| Compound | Symmetry | Case | Theory | Remark | Result | measured |
|---|---|---|---|---|---|---|
| CaInPbPd | Cmc2_1, No. 36 | - | r2SCAN | - | cell volume per atom 23.9 Å^3/atom | - |
| magnesium nitride | C2/m, No. 12 | - | r2SCAN | - | net magnetization 0.00 μB per atom | - |
| orthorhombic InS | Pnnm | - | HSEsol | - | cell volume per atom 23.5 Å^3/atom | volume = 23.29 Å³/atom (diffraction) |
| Cd5ClHS5 | Pmn2_1, No. 31 | - | HSE06+D3 | - | cell volume per atom 22.6 Å^3/atom | - |
| In2N2Sc3 | R-3m, No. 166 | - | r2SCAN | - | calculated density 5.68 g/cm^3; ΔE vs. competing phases 81 meV atom⁻¹; cohesive energy (E_coh) 5.14 eV per atom; electronic DOS g(EF) 0.52 per eV per atom | - |
| Ga2Zr7N7 | P4/nmm | - | r2SCAN | - | bulk modulus 190 GPa | - |
| Hf5N8Ti2 | Immm, No. 71 | compare: mixture | RPBE against the same mixture relaxed again | - | energy above the competing-phase mixture (RPBE) 20 meV atom⁻¹ | - |
| AsRhZr | Pnma, No. 62 | - | r2SCAN | - | net magnetization 0.00 μB per atom | - |
| Ni2Pt(001) surface | P2/m, No. 10 | slab: large | RPBE | - | hydrogen adsorption energy calculated with the RPBE functional -0.18 eV; oxygen adsorption energy calculated with the RPBE functional 1.17 eV; RPBE adsorption energy difference E_ads(H) − E_ads(O) -1.35 eV | - |
| O12SrTi4Zn3 | Im-3, No. 204 | - | r2SCAN | - | cell volume per atom 10.4 Å^3/atom | - |
| TlSbO3 | P213 | - | r2SCAN | - | net magnetization 0.00 μB per atom | - |
| Cl6K3MgNa | R-3c, No. 167 | - | r2SCAN+rVV10 | - | net magnetization 0.00 μB per atom | - |
| Ba3BeO4 | R-3c, No. 167 | - | HSE06 | - | calculated Eg^dir 4.35 eV | - |
| Ge6HOs18Ti12 | C2/m, No. 12 | no spin | r2SCAN | - | calculated density 14.23 g/cm^3; cohesive energy (E_coh) 6.67 eV per atom; electronic DOS g(EF) 0.201 per eV per atom | - |
| AlBeGa4Ir6 | P4mm, No. 99 | - | r2SCAN | - | cell volume per atom 13.3 Å^3/atom | - |
| lithium metagermanate | C2/c, No. 15 | compare: mixture | PBEsol against the same mixture | - | E(compound) − E(competing-phase mixture) in PBEsol -55 meV atom⁻¹ | - |
| orthorhombic barium germanate | - | - | r2SCAN | - | elongation of the equilibrium morphology 1.02; flatness of the equilibrium crystal shape 1.56; area fraction of the dominant facet family in the Wulff shape 40 %; Wulff-shape surface energy Σγ_hkl A_hkl/ΣA_hkl 0.61 J/m^2; E_f of a 5 nm nanoparticle -2.398 eV per atom; Wulff shape sphericity Ψ 0.87 | - |
| chalcopyrite CdSiAs2 | I-42d | - | the study of doping limits (r2SCAN, against HSE06's band edges) | - | Fermi-level limit for hole doping, measured upward from the top of the valence band -0.34 eV; n-type doping limit below the CBM 0.03 eV | - |
| AlCu2O4 | Fd-3m, No. 227 | - | r2SCAN | - | calculated density 5.35 g/cm^3; ΔE vs. competing phases 110 meV atom⁻¹; cohesive energy (E_coh) 4.77 eV per atom; electronic DOS g(EF) 0.54 per eV per atom | - |
| O3Sr(010) surface | Aea2, No. 41 | - | r2SCAN | - | surface energy γ 0.58 J/m^2 | - |
| Al2CoV9 | P-3c1, No. 165 | - | r2SCAN | the magnetic order is undecided | net magnetization 0.06 μB per atom | - |
| lanthanum orthotellurate | P321, No. 150 | - | G0W0 with the Bethe-Salpeter equation (from r2SCAN) | - | calculated G0W0+BSE optical gap 4.99 eV; lowest G₀W₀-BSE excitation energy at Q = 0 4.99 eV; calculated Eb of the optical-gap exciton 0.56 eV | La2TeO6 (P212121): band gap = 4.3 eV (powder, diffuse reflectance) |
| Li2Ca11Mg21Ga2O36 | P3m1 | (10-11) surface | r2SCAN | may be polar | surface energy γ 2.06 J/m^2 | - |
| Pt2Zr | Pnma, No. 62 | - | r2SCAN | - | ΔEf -1.09 eV per atom | - |